- triclinic manganese chromium sulfide (MnCr₂S₄) [P-1, triclinic]: PBEsol+SOC maximum atom-resolved spin moment 3.738 μB, largest absolute orbital contribution to an atom's magnetic moment 0.018 μB [lab value: MnCr2S4 (Fd-3m): ordered moment 4.7 μB (for Mn, at 4.2 K, by neutron diffraction)]
- rhombohedral strontium gold germanide (Sr₂Au₃Ge) [R-3m, rhombohedral]: PBEsol cell volume per atom 22.0 Å3/atom
- trigonal Sn₃S₂Se₄ [P3m1, trigonal]: DD-RSH-CAM calculated minimum direct band gap 1.871 eV
- cubic ordered Ga₀.₇₅Al₀.₂₅N [P-43m, cubic], +2.4% biaxial strain parallel to (001): PBEsol wavenumber of the lowest-lying optical phonon at the Brillouin zone centre (negative if imaginary) 187.3 cm^-1, average κL at 300 K 99.78 W m-1 K-1, phonon thermal conductivity perpendicular to the c-axis at 300 K 101.2 W m-1 K-1, lattice thermal conductivity in the c direction at 300 K 97.00 W m-1 K-1, average κL at 300 K (isotopically pure) 108.0 W m-1 K-1
- monoclinic strontium zirconium oxide (Sr₂Zr₃O₈) [C2/m, monoclinic]: HSE06 maximum zone-centre phonon frequency ω_max of the modelled cell 656.1 cm^-1
- ZnSnBi2 [I-42d], +1.5% uniaxial strain along [001]: r2SCAN+SOC cell volume per atom 35.2 Å3/atom
- rhombohedral yttrium indium oxide (Y₂InO) [R-3m, rhombohedral]: r2SCAN basal-plane ρλ 15.89 10⁻¹⁶ Ω m², product of resistivity and electron mean free path along the c direction 37.68 10⁻¹⁶ Ω m²
- wurtzite BeO [P63mc]: r2SCAN wavenumber of the lowest-lying optical phonon at the Brillouin zone centre (negative if imaginary) 340.1 cm^-1, phonon thermal conductivity perpendicular to the c-axis at 300 K 376.9 W m-1 K-1 [lab value: thermal conductivity 370 W/(m K) (bromellite, in the basal plane)]